DFT results

Crystal; Space group; Functional; Remark; Result; experimental value
orthorhombic SbSBr; #59; r2SCAN+D4; -; V/N 28.9 Å³/atom; SbSBr (Pnma): volume 26.01 Å³/atom (diffraction)
monoclinic sodium nickel scandium oxide (Na₄Ni₃ScO₈); #12; r2SCAN; the magnetic order is undecided; "largest atomic magnetic moment 0.86 Bohr magnetons; net magnetization 0.21 T; Fermi-level spin polarization magnitude 100 %; energetic preference for ferromagnetism over the lowest-lying alternative ordering 0.0 meV per magnetic atom"; -
cubic AgSbO₃; #227; derived from G0W0@HSE06; -; one-shot GW bandgap correction ΔEg on top of HSE06 0.89 eV; -
tetragonal calcium rhodium silicide (CaRh₂Si₂); #139; r2SCAN; -; "crystal density 6.05 g/cm^3; energy relative to competing phases -117 meV atom⁻¹; DOS at EF 0.28 per eV per atom"; -
rhombohedral manganese palladium chloride (MnPdCl₆); #148; PBE+U; -; calculated smallest valence-to-conduction band separation at the same k-point 0.96 eV; -
monoclinic rubidium manganese oxide (RbMn₃O₆); #10; r2SCAN; -; heat of formation -2.00 eV/atom; -
NaSbSe2; P41212; r2SCAN+rVV10; -; total magnetic moment per atom 0.00 μ_B/atom; -
trigonal Nd₂O₂S; #164; HSE06; 4f levels left out; calculated E_gap 3.92 eV; band gap 4.28 eV (optical band gap)
UAu2Bi6; R-3m; r2SCAN; -; "largest atomic magnetic moment 2.55 Bohr magnetons; net magnetization 0.00 T; Fermi-level spin polarization magnitude 0.0 %; energetic preference for ferromagnetism over the lowest-lying alternative ordering -21 meV per magnetic atom"; -
orthorhombic Gd(OH)₃; #63; r2SCAN+rVV10; -; heat of formation -2.02 eV/atom; -
tetragonal ordered Rb₀.₅Na₀.₅InTe₂; #82; r2SCAN+rVV10; -; V/N 38.1 Å³/atom; -
Al4CO4; Cmc21; HSE06; -; calculated smallest valence-to-conduction band separation at the same k-point 4.98 eV; -
tetragonal chromium oxide (CrO); #131; r2SCAN; -; heat of formation -1.95 eV/atom; -
cubic rubidium lithium scandium fluoride (Rb₂LiScF₆); #225; HSE06; -; "calculated smallest valence-to-conduction band separation at the same k-point 9.42 eV; crystal density 3.79 g/cm^3; energy relative to competing phases 6 meV atom⁻¹"; -
P4Se2S2; C2/c; r2SCAN+D4; -; V/N 24.9 Å³/atom; -
monoclinic iron fluoride (Fe₂F₅); #10; r2SCAN; -; heat of formation -2.45 eV/atom; -
orthorhombic La-Pt-Cd compound LaPtCd₂; #63; r2SCAN; -; total magnetic moment per atom 0.00 μ_B/atom; -
cubic nickel rhodium oxide (NiRh₂O₄); #227; PBE; -; "largest atomic magnetic moment 1.28 Bohr magnetons; net magnetization 0.30 T; Fermi-level spin polarization magnitude 100 %; energetic preference for ferromagnetism over the lowest-lying alternative ordering 50 meV per magnetic atom"; -
orthorhombic cesium copper niobium selenide (CsCu₂NbSe₄); #40; PBE; -; V/N 29.4 Å³/atom; -
rhombohedral gallium hafnium fluoride (Ga₂HfF₆); #148; r2SCAN+rVV10; -; heat of formation -3.01 eV/atom; -
CeIrIn; P-62m; PBE; -; "crystal density 11.14 g/cm^3; energy relative to competing phases -33 meV atom⁻¹; crystal binding energy relative to isolated atoms 5.34 eV/atom; DOS at EF 1.43 per eV per atom"; -
orthorhombic hafnium vanadium sulfide (HfV₂S₄); #53; r2SCAN; -; total magnetic moment per atom 0.00 μ_B/atom; -
CuAl2-type Mn₂B; -; r2SCAN; -; "μ₀M (noncollinearity allowed) 0.00 T; ΔE = E(FM) − E(lowest order, noncollinear included) 365 meV per magnetic atom"; -
NiBO3; C2/c; r2SCAN+rVV10; -; V/N 7.7 Å³/atom; -